Computed values

Formula & Space group & System & Theory & Calculated smallest direct gap [eV] & experiment \\
\hline
Al2PSb & R3m & at 1 GPa & HSE & 1.248 & - \\
In$_{2}$AlN$_{3}$ & P$\bar{3}$m1, no. 164 & -2.4% biaxial strain parallel to (0001), zero out-of-plane strain & PBEsol+D3 & 1.387 & - \\
In$_{2}$GaN$_{3}$ & P3m1, no. 156 & - & HSE & 0.975 & - \\
BaSnO$_{3}$ & R$\bar{3}$c, no. 167 & - & HSE & 2.631 & BaSnO3 (cubic perovskite, Pm-3m): smallest direct gap = 3.1 eV (single crystal, optical transmission) \\